First-principles data

Compound & Space group & Case & experiment & Method & Result \\
\hline
IrPd7Ge2Si6 & No. 6 & - & - & DFT (r2SCAN) & calculated energy gap 0.00 eV \\
CuO2 & No. 227 & - & CuO2 (Fmmm): volume 18.93 Å³/atom (diffraction) & MACE-MPA-0 (machine-learned potential) & mean atomic volume 11.6 Å³ per atom \\
TaNbSb2 & Imm2 & - & - & DFT (LDA) & formation energy -0.12 eV/atom \\
Ba2LaRuO6 & No. 148 & at 10 GPa & Ba2LaRuO6 (P-1) at ambient pressure: ordered moment 1.96 μB (powder, for Ru, neutron diffraction) & PBE0@PBE & largest local magnetic moment (spin contribution) 1.987 μB \\
In2AlP2As & P3m1 & - & - & GFN1-xTB (tight binding) & second-order elastic constant C44 21.00 GPa \\
WMoS4 & P-6m2 & +1.8% shear strain between [1-100] and [0001] & - & PBE+D3(BJ) & harmonic average of the effective mass of holes over crystal directions 0.674 m₀; elastic strain energy 0.374 meV/atom; τ 0.385 GPa \\
CaCdO2 & No. 123 & - & Cd0.5Ca0.5O (alloy, Fm-3m): optical gap 2.83 eV & LDA (VWN) & calculated energy gap 0.36 eV \\
rock-salt SrTe & Fm-3m & - & bulk modulus 40 GPa (powder, high-pressure X-ray diffraction) & PET-OMat-S (machine-learned potential) & K0 34 GPa \\